Computed values

1. Al6TaTi (#65), +3% biaxial strain parallel to (001): EAM (force field) volume 17.5 Å3/atom
2. PbZrO3 (Amm2), -2.4% uniaxial strain along [100]: HSEsol theoretical minimum direct band gap 3.954 eV
3. perovskite potassium trifluoromagnesate (#221): r²SCAN lattice parameter a 3.981 Å, D_calc 3.169 g/cm3, average nearest-neighbour interatomic distance 2.155 Å; vs lab value: a = 3.986 Å (diffraction), density 3.151 g/cm³ (perovskite, single crystal, 298 K, bulk density)
4. Ti3SiO8 (#10), -3.6% biaxial strain parallel to (001): GGA-PBE (remark: doubtful) m_e* 1.03 m_e
5. Ni2Fe3Cr3C2 (#115), uniaxial [110] strain of +1.6%: PET-OMat-S (machine-learned potential) strain energy 1.687 meV/atom, longitudinal stress in uniaxial tension (+) or compression (−) 3.093 GPa
6. Ru3LaSiSb (#187): PET-OMAD-S (machine-learned potential) second-order elastic constant C44 83.44 GPa
7. FeRb4SbCl12 (#123), -2% biaxial strain parallel to (001): LDA theoretical VBM–CBM gap 0.00 eV
8. AlFe3C (#221), in the unit cell of Ti3AlC: r²SCAN density of states within about 0.2 eV of the Fermi energy 1.021 states/eV per atom, degree of spin polarisation around E_F -65.48 %, largest atomic spin magnetic moment 2.834 μ_B